Calculated properties

WMo₂STeSe₄ (No. 8) by r2SCAN+rVV10 → cell volume per atom 21.2 A^3/atom
Sr₂Ca₂Bi₂S (No. 69) by r2SCAN meta-GGA → cell volume per atom 34.1 A^3/atom
V₃C₂ (No. 63) by PET-OMat-S (machine-learned potential) → cell volume per atom 9.8 A^3/atom
HfV₂Ga₄ (No. 139) by PET-OMAD-S (machine-learned potential) → cell volume per atom 14.9 A^3/atom
VMo₄ (No. 12) by r2SCAN meta-GGA → cell volume per atom 15.1 A^3/atom
VCr₂Pt₈ (No. 71) by DFT (PBEsol) → cell volume per atom 14.9 A^3/atom
PtCu₂ (No. 141) by SevenNet-0 (machine-learned potential) → cell volume per atom 13.1 A^3/atom
Y₃AlSe₂ (No. 71) by DFT (PBEsol) → cell volume per atom 24.1 A^3/atom
HfZr₅Ga₂O₂ (No. 38) by HSE06 hybrid DFT → cell volume per atom 16.7 A^3/atom
NP-LaPdSn by PET-OMAD-S (machine-learned potential) → cell volume per atom 23.5 A^3/atom
Sc₄TiSb₅ (No. 139) by r2SCAN meta-GGA → cell volume per atom 24.6 A^3/atom
BaGaTaO₅ (No. 15) by DFT (PBEsol) → cell volume per atom 14.4 A^3/atom
TlInCl6 (C2) by r2SCAN+D3(BJ) → cell volume per atom 27.2 A^3/atom
K₄Ag₂Au₂Se₃S (No. 44) by r2SCAN meta-GGA → cell volume per atom 26.7 A^3/atom
AuSO₄ (gold(II) sulfate) (No. 82) by SOGGA → cell volume per atom 13.4 A^3/atom; vs measured: AuSO4 (Pbca): volume = 14.71 Å³/atom (diffraction)
Sc₂SbS (No. 59) by vdW-DF3-opt2 → cell volume per atom 21.4 A^3/atom